Calculated properties

| crystal | space group | theory | result | expt. |
|---|---|---|---|---|
| IrO(OH) | Pmn21 | r2SCAN+D4 | volume per atom 8 Å3/atom | - |
| Sb2SeS2 | P21 | hybrid DFT (HSE06) | theoretical energy band gap 1.8 eV | Sb2SeS2 (alloy, Pnma): band gap 1.42 eV (film, optical transmission) |
| chalcopyrite LiGaTe2 | I-42d | DFT-PBE | volume per atom 31 Å3/atom | - |
| Hf2NbCo4RhB2 | P4/mbm | DFT (r2SCAN) | theoretical energy band gap 0.0 eV | - |
| LiBeN | P4/nmm | DFT (r2SCAN) | formation energy per atom -1.0 eV/atom | - |
| Ag2CO3 | C2/c | optB86b-vdW | theoretical density 5.94 g/cm³; decomposition energy ΔEd (compound minus competing phases) 26 meV per atom | Ag2CO3 (P21/m): density 6.077 g/cm³ (298 K) |
| Li3SmTl4 | Pmma | DFT (r2SCAN) | theoretical density 8.98 g/cm³; decomposition energy ΔEd (compound minus competing phases) 20 meV per atom; electronic density of states at the Fermi level N(EF) 0.35 per eV per atom | - |
| CsSb | P3121 | DD-r2SCANH with spin-orbit coupling | theoretical energy band gap 1.7 eV | CsSb (P212121): band gap 0.8 eV |